Calculated properties

Compound, Symmetry, Case, Method, Remark, Result, lab value
AlCu, Pmmn, "+3.6% biaxial strain in the (010) plane, other dimensions held", EAM (force field), doubtful: it relaxed to a cell whose proportions differ from the given one's by over 8%; without LO-TO splitting, top zone-centre optical mode 248 cm⁻¹, -
SrPbSe2, No. 166, -, WC, -, electron band mass 0.20 m_e, -
Mn3AsO4F3, No. 146, -, PBE+U, -, average volume per atom 19.4 Å^3/atom, -
NaBaZrBiO6, No. 216, -, PBE, -, unit cell dimension a 8.412 angstrom; density 6.209 g/cm³; average nearest-neighbour interatomic distance 2.270 angstrom, -
CdHgSeTe, P3m1, -, HSEsol, -, theoretical electronic band gap 0.00 eV, -
KTaO3, No. 221, "-4.5% uniaxial strain along [111], other dimensions held", r2SCAN, -, lowest ω_opt(Γ) (< 0 if imaginary) 107.5 cm⁻¹; average ε_∞ 4.859; directionally averaged long-wavelength refractive index 2.204; refractive index difference n_e − n_o -0.036, "unstrained KTaO3 (Pm-3m): electronic permittivity = 4.592, refractive index = 2.2256 (single crystal, at 633 nm, refractive index at 1539 nm)"
cinnabar-type HgTe, -, at 2 GPa, WC, -, "theoretical direct gap E_g,dir 0.635 eV", "HgTe (zincblende, F-43m) at ambient pressure: band gap = 0.0 eV (298 K, zero-gap, direct)"
SnGeO4, Cmmm, "+1.6% uniaxial strain along [100], other dimensions held", PBE, -, strain-induced change in total energy 3.075 meV atom⁻¹; tension-positive uniaxial stress 5.902 GPa, -